Computed values

Nb2Mo4IrAl (space group Pm) was studied in SOGGA11, where its atomic volume equals 16 Å3/atom.
Within PET-OMat-S (machine-learned potential), tetragonal BeCN₂ (space group I4̄m2) (+3% (001) biaxial strain) is found to have an atomic volume of 10 Å3/atom.
monoclinic strontium silver gold oxide (Sr₂AgAuO₄) (space group C2/m) was studied in r²SCAN+D4 (remark: doubtful), where its static k value equals 16.
monoclinic Ga₂BAlN₃Sb (space group Pm) (in the Ga₂BAlN₃As lattice) was studied in PBEsol, where its lowest ω_opt(Γ) (< 0 if imaginary) equals -101.1 cm-1.
Within PET-MAD-S 1.6 (machine-learned potential), monoclinic ZnCd₂C₃N₆ (space group C2/m) (-1% (010) biaxial strain) is found to have an atomic volume of 12 Å3/atom.
Experiment gives unstrained PbTe (rocksalt, Fm-3m) a highest zone-centre phonon of 31.46 cm⁻¹ (296 K, inelastic neutron scattering). Within HSE06, altaite (lead telluride) (+3.6% axial strain in the [111] direction) (remark: without LO-TO splitting) is found to have a highest phonon wavenumber at q = 0 (without LO–TO splitting) of 23 cm-1.
ZrAuGa (space group P63/mmc) was studied in HSE06 (remark: doubtful: it includes the strain energy of another functional's geometry), where its total-energy difference E − E_F4̄3m equals -5.44 meV/atom.
Within N12, KCdIrH6 (space group F-43m) is found to have an atomic volume of 10 Å3/atom.
Within TASK, Ga7P2As3Sb2 (space group R3m) is found to have an average electron effective mass of 0.11 m_0.
tetragonal intermetallic CaAuZn₂Sn (space group I4mm) was studied in HISS, where its lowest ω_opt(Γ) (< 0 if imaginary) equals 58.27 cm-1.
trigonal lithium yttrium silver phosphide (LiYAg₂P₂) (space group P3̄m1) was studied in PBEsol, where its arithmetic mean of the Voigt and Reuss shear moduli equals 37.68 GPa, its modulus of elasticity (Hill average) equals 99.22 GPa, its stiffness matrix element C11 equals 187.6 GPa, its stiffness matrix element C12 equals 72.10 GPa, its stiffness matrix element C13 equals 44.82 GPa and its stiffness matrix element C33 equals 132.5 GPa.
rhombohedral ordered Sn₁.₅Si₀.₅Pb₃ (space group R3m) was studied in r2SCAN, where its ΔE_f equals 0.2 eV/atom.
Within BEEF-vdW, monoclinic Ba₂N₂I (space group C2/c) (in the Ba₂N₂Br lattice) is found to have a D(E) averaged from about 0.2 eV below to about 0.2 eV above E_F of 0.466 states/eV per atom.
Within HSE06, orthorhombic intermetallic TiIrPtAu (space group Pmmm) is found to have an atomic volume of 15 Å3/atom.
Within HSE06+BSE, rhombohedral MgZnTiSnO₆ (space group R3) is found to have an E_b (lowest direct exciton) of 0.479 eV, an E_X (lowest bright state) of 4.137 eV and an index of refraction at 589 nm (excitons included) of 2.195.
monoclinic ordered InP₀.₅As₀.₅ (space group P2₁/m) was studied in GFN1-xTB (tight binding), where its θ_D from elastic constants equals 190.8 K.
Within vdW-DF2, SrCu2Ga (space group C2/m) is found to have a ΔE_f of -0.3 eV/atom.
Within HSE06+D3(BJ), trigonal TiPt₂S₂Se₄ (space group P3m1) is found to have a lowest ω_opt(Γ) (< 0 if imaginary) of 37.64 cm-1.
tetragonal lanthanum copper gold germanide (LaCuAuGe₂) (space group I4̄m2) was studied in PBEsol, where its room-temperature resistivity equals 23 μΩ·cm.
MgTiNi2 (space group Fm-3m) (on the lattice of MgZrNi2) was studied in r2SCAN, where its net spin moment equals 0.0 μB/atom.
orthorhombic ordered Cd₀.₈Hg₀.₂S₀.₈Te₀.₂ (space group Imm2) was studied in PBEsol, where its atomic volume equals 27 Å3/atom.
Within r2SCAN, orthorhombic Ba₃Br₂Cl₄ (space group Amm2) is found to have a mean electronic dielectric constant ε_∞ of 3.153 and a long-wavelength refractive index n_∞ averaged over polarisation directions of 1.776.
Within HSE06, double perovskite LiBa₂O₆I is found to have a calculated bandgap energy of 4.4 eV.
Within MACE-MPA-0 (machine-learned potential), triclinic magnesium zinc cadmium sulfide (MgZnCdS₃) (space group P1) (remark: without LO-TO splitting) is found to have a highest phonon wavenumber at q = 0 (without LO–TO splitting) of 324 cm-1.
V2Ir3Ga (space group P4/mmm) was studied in TM, where its D(E) averaged from about 0.2 eV below to about 0.2 eV above E_F equals 0.797 states/eV per atom.
Within BEEF-vdW, rhombohedral intermetallic MoAg₂ (space group R3̄m) is found to have an atomic volume of 17 Å3/atom.
monoclinic CH₅NO₂ (space group Pc) (pressurized to 4 GPa) was studied in BEEF-vdW, where its lowest ω_opt(Γ) (< 0 if imaginary) equals 50.28 cm-1.
When AgInSe2 (I-42d) is measured, the volume is 27.00 Å³/atom (diffraction). chalcopyrite silver indium selenide was studied in HSE06, where its atomic volume equals 28 Å3/atom.
orthorhombic hafnium tungsten nitride (Hf₂WN) (space group Immm) was studied in r2SCAN, where its mass density equals 14.37 g/cc, its nearest-neighbor distance averaged over all atoms equals 2.127 Å, its cell parameter a equals 3.277 Å, its b equals 3.982 Å, its cell parameter along the c axis equals 9.824 Å and its mean W-site bond distance (CN = 2) equals 1.991 Å.
Within PBEsol, tetragonal palladium nickel germanide (PdNiGe) (space group P4/nmm) (+1% axial strain in the [001] direction) is found to have a ρλ along the c-axis of 32.44 10⁻¹⁶ Ω m², a strain energy of 0.895 meV/atom and a uniaxial stress (+ tensile, − compressive) of 2.102 GPa.
Within HSE06, MgY2Ag (space group P4/mmm) is found to have a stiffness matrix element C13 of 36.52 GPa, a stiffness matrix element C33 of 70.22 GPa, a stiffness matrix element C44 of 35.52 GPa, a polycrystalline Poisson's ratio ν (Hill average) of 0.263, a speed of sound (longitudinal, polycrystalline) of 4.269 km/s and a S-wave velocity of the polycrystalline material of 2.422 km/s.
Experimentally, CrNiP (Pnma) has a saturation moment per atom of 0.272 μB (polycrystal, 4.2 K, SQUID magnetometry). Within rVV10, hexagonal chromium nickel phosphide (CrNiP) (space group P6̄2m) is found to have a net spin moment of 0.8 μB/atom.